Computed values

In experiments on unstrained Zr2N2S (P-3m1), the volume is 14.43 Å³/atom (diffraction). We ran PET-OMat-S+D3(BJ) (machine-learned potential) on alpha-Zr2N2S ((11-20) biaxial strain, ε = +1.2%) and found that its volume is 15 Å³ per atom.
We ran LAK on AlIn2Sb3 [P3m1, #156] and found that its volume is 35 Å³ per atom.
We ran MACE-MPA-0 (machine-learned potential) on Hg2PF [R3m, #160] (external pressure of 1.5 GPa) and found that its volume is 24 Å³ per atom.
We ran PBE on Cd3Mn [P4/mmm, #123] and found that its volume is 20 Å³ per atom.
Experiment gives unstrained CsI (Pm-3m) a volume of 47.62 Å³/atom (diffraction). We ran PBE+D3(BJ) on CsI [Fm-3m] (+3% biaxial strain in the (001) plane) and found that its volume is 61 Å³ per atom.
We ran PBE on WSiC2 [P3m1, #156] ((10-10) biaxial strain, ε = +2.4%) and found that its volume is 12 Å³ per atom.
We ran r2SCAN on ScYAl2O6 [P-3m1] and found that its volume is 11 Å³ per atom.
We ran rigid-ion Morse (force field) on TiSi3O8 [P3m1, #156] ((10-10) biaxial strain, ε = +3%) and found that its volume is 19 Å³ per atom.
When Ga2La3Sr3O10 [Fmm2, #42] is calculated with MACE-MPA-0 (machine-learned potential), the volume is 15 Å³ per atom.
We ran LDA on ordered Ge0.1Sn0.9 [R3m, #160] and found that its volume is 33 Å³ per atom.
In experiments on InN (P63mc), the volume is 15.39 Å³/atom (diffraction). We ran PBE on indium nitride and found that its volume is 16 Å³ per atom.
When Nb4CrN5 [I4/mmm] is calculated with r2SCAN (remark: not the ground state), the volume is 10 Å³ per atom.